DFT results

We ran r2SCAN on CaMgCuGa in C2/m and found that its bulk modulus is 49 GPa. When CsPrCdTe3 in Cmcm is calculated with r2SCAN+rVV10, the first-neighbor distance r(Cd–Te) is 2.81 angstrom, the first-neighbor distance r(Pr–Te) is 3.21 angstrom and the first-neighbor distance r(Cs–Te) is 3.81 angstrom. When K₂LiBP₂O₈ in P2₁/c is calculated with r2SCAN, the elastic stiffness constant C11 is 75.9 GPa, the elastic stiffness constant C12 is 18.8 GPa, the elastic stiffness constant C13 is 41.9 GPa, the elastic stiffness constant C22 is 150 GPa, the elastic stiffness constant C23 is 39.7 GPa and the elastic stiffness constant C33 is 92.6 GPa. We ran r2SCAN on the Ba-Zn compound BaZn₁₃ in Fm-3c and found that its Ba 5d partial density of states at the Fermi level per eV per Ba atom is 0.50 and its Zn 3d partial density of states at the Fermi level per eV per Zn atom is 0.005. We ran r2SCAN on the lanthanum tin sulfide La₅Sn₃S in P6₃/mcm and found that its plasma frequency ω_p is 1.31 eV, its rms electron group velocity at E_F is 2.06 ×10⁵ m/s, its interconnect figure of merit ρλ is 63.1 ×10⁻¹⁶ Ω m², its minimum plasma frequency is 1.21 eV, its largest intraband plasma frequency is 1.51 eV and its product of resistivity and electron mean free path along the most favourable axis is 49.3 ×10⁻¹⁶ Ω m². When the Ba-Ag-Au-Ga compound Ba₂Ag₃AuGa₄ in P-4m2 is calculated with r2SCAN, the R at λ = 450 nm is 61 %, the R at λ = 550 nm is 65 %, the R at λ = 633 nm is 71 % and the R at λ = 650 nm is 71 %. We ran r2SCAN with spin–orbit coupling on MoBr₂Cl in Pmmn and found that its MAE per unit volume is 0.23 MJ/m³ and its E_MCA is 0.17 meV per magnetic atom. We ran r2SCAN on the calcium manganese rhodium arsenide Ca₂MnRh₃As₄ in P-4m2 and found that its first-neighbor distance r(Rh–As) is 2.44 angstrom, its first-neighbor distance r(Mn–As) is 2.56 angstrom and its first-neighbor distance r(Ca–As) is 3.22 angstrom. When the V-Ga-Al compound V₁₂Ga₃Al in Pmmm is calculated with r2SCAN, the Al 3p orbital occupancy per atom is 2.6 and the barycentre of the filled part of the Al 3p band referenced to the Fermi energy is -2.72 eV. When GdMg in P4/mmm is calculated with r2SCAN, the modulus of the magnesium nuclear quadrupole coupling e²Qq/h is 0.741 MHz and the highest Mg NQR frequency is 0.222 MHz. We ran r2SCAN on the Sc-Zn compound ScZn₂ in Imma and found that its R at λ = 450 nm is 40 %, its R at λ = 550 nm is 47 %, its R at λ = 633 nm is 58 % and its R at λ = 650 nm is 59 %. We ran r2SCAN on the Hf-Mn-Ru compound Hf₅MnRu₄ in P4/mmm and found that its Hf 5d partial density of states at the Fermi level per eV per Hf atom is 0.15, its Mn 3d partial density of states at the Fermi level per eV per Mn atom is 1.22 and its Ru 4d partial density of states at the Fermi level per eV per Ru atom is 0.13. We ran r2SCAN on Hf3NbZn8 in P3m1 and found that its magnitude of the Nb spin magnetic moment with spin-orbit coupling is 0.77 μB and its net spin magnetic moment including spin–orbit interaction is 3.50 μB per formula unit. When K₂Hf(PO₄)₂ in P-3 is calculated with r2SCAN, the mean K Bader volume is 20.4 Å³, the mean Hf Bader volume is 9.9 Å³, the mean P Bader volume is 2.7 Å³ and the mean O Bader volume is 16.9 Å³. We ran r2SCAN+rVV10 on the lanthanum zirconium antimonide LaZrSb₂ in R-3m and found that its EFG V_zz (La) is 1.84 ×10²¹ V/m², its η_Q(La) is 0.00, its modulus of the lanthanum nuclear quadrupole coupling e²Qq/h is 9.17 MHz, its highest La NQR frequency is 1.97 MHz, its EFG V_zz (Zr) is -2.26 ×10²¹ V/m² and its η_Q(Zr) is 0.00. When RbNbO(P2O7) in P21/c is calculated with r2SCAN, the elastic stiffness constant C11 is 81.7 GPa, the elastic stiffness constant C12 is 10.1 GPa, the elastic stiffness constant C13 is 14.7 GPa, the elastic stiffness constant C22 is 78.5 GPa, the elastic stiffness constant C23 is 25.3 GPa and the elastic stiffness constant C33 is 52.9 GPa. We ran r2SCAN on Gd₂GeB₂O₈ in Pbcn and found that its mean atomic volume is 11 Å3/atom. Measurements on Gd2GeB2O8 (Pbcn) find a volume of 10.67 Å³/atom (293 K, diffraction). We ran r2SCAN+rVV10 on MgHgTe2 in P3m1 and found that its electron band mass is 0.08 m0. When the gadolinium tantalum oxide GdTaO₄ in Cmc2₁ is calculated with r2SCAN shifted to the HSE06 gap, the long-wavelength index of refraction is 2.08, the optical permittivity ε_opt is 4.32, the refractive index at 589 nm is 2.12, the birefringence in the long-wavelength limit is 0.030, the optical anisotropy Δn (589 nm) is 0.035 and the Abbe value is 35. When Sb(HF2)F4 in C2/m is calculated with r2SCAN+rVV10 shifted to the HSE06 gap, the long-wavelength index of refraction is 1.44, the optical permittivity ε_opt is 2.06, the refractive index at 589 nm is 1.44, the birefringence in the long-wavelength limit is 0.057, the optical anisotropy Δn (589 nm) is 0.059 and the Abbe value is 83. When the Sr-Mg-Zn-Ga compound SrMgZnGa₂ in I-4m2 is calculated with r2SCAN, the mean atomic volume is 22 Å3/atom. We ran r2SCAN on the 99Ru Mössbauer spectrum of Hf4TiRu5 in P4/mmm and found that its mean isomer shift δ with respect to metallic ruthenium is -0.07 mm/s. We ran r2SCAN+rVV10 on the gadolinium rhodium iodide GdRhI in P-3m1 and found that its EFG V_zz (I) is 3.13 ×10²¹ V/m², its η_Q(I) is 0.02, its modulus of the iodine nuclear quadrupole coupling e²Qq/h is 52.0 MHz and its highest I NQR frequency is 15.6 MHz. When the Nb-Ni-Zn compound NbNiZn in P6₃/mmc is calculated with r2SCAN, the plasma frequency ω_p is 4.69 eV, the rms electron group velocity at E_F is 5.99 ×10⁵ m/s, the interconnect figure of merit ρλ is 14.9 ×10⁻¹⁶ Ω m², the minimum plasma frequency is 2.81 eV, the largest intraband plasma frequency is 7.09 eV and the product of resistivity and electron mean free path along the most favourable axis is 8.14 ×10⁻¹⁶ Ω m².